formula & space group & case & functional & remark & result & experiment \\
\hline
Sr2BaO3 & P-3m1, #164 & [0001] axis strained by -3%, remaining dimensions unchanged & SevenNet-l3i5 (machine-learned potential) & - & lowest optical phonon at the zone centre (negative if imaginary) 71.64 cm⁻¹ & - \\
rock-salt NaF & - & - & LDA & - & volume 12 Å³/atom & volume = 12.44 Å³/atom (303 K, diffraction) \\
Y2Re4SiGeC2 & Amm2 & -0.8% biaxial strain in the (001) plane & CHGNet 0.3.0 (machine-learned potential) & - & volume 16 Å³/atom & - \\
Rb4HCl3 & P4/mmm, #123 & - & PBE0@PBE & - & calculated band gap 5.0 eV & - \\
V2O3F & C2/m, #12 & - & PBE+U & - & formation energy -2.7 eV/atom & - \\
NaNiO2 & P21/c & - & PBEsol & - & volume 10 Å³/atom & NaNiO2 (C2/m): volume = 9.98 Å³/atom (diffraction) \\
zinc-blende SiGe & F-43m, #216 & - & r2SCAN & - & bulk modulus 88 GPa & - \\
TiBr2 & - & 2D sheet, uniaxially strained by +2.4% along a shortest lattice vector, transverse dimensions unchanged & r2SCAN & doubtful: the gap is so narrow that the bands may be inverted & mean electron effective mass 1.82 m_e & - \\
Co6NbTa & P4/mmm, #123 & - & LDA & - & lattice constant a 3.558 Å; lattice constant c 7.116 Å; density 11.57 g/cm³; mean distance to the nearest neighbour 2.515 Å & - \\
Ga6CuCo & P-6m2, #187 & - & PBEsol & - & volume 15 Å³/atom & - \\
Sr2MnGe2O7 & P-421m & - & PBE+U & - & formation energy -2.6 eV/atom & - \\
Mn2P2S3Se3 & Cm, #8 & -0.5% equibiaxial strain in (001) & LDA & - & largest spin moment on one atom 4.406 μB; energy relative to the unstrained cell 0.413 meV/atom; mean in-plane stress, positive in tension -0.677 GPa & unstrained MnPS1.5Se1.5 (alloy, layered rhombohedral, MnPSe3 type, R-3): ordered moment = 4.37 μB (for Mn, 15 K, neutron magnetic PDF) \\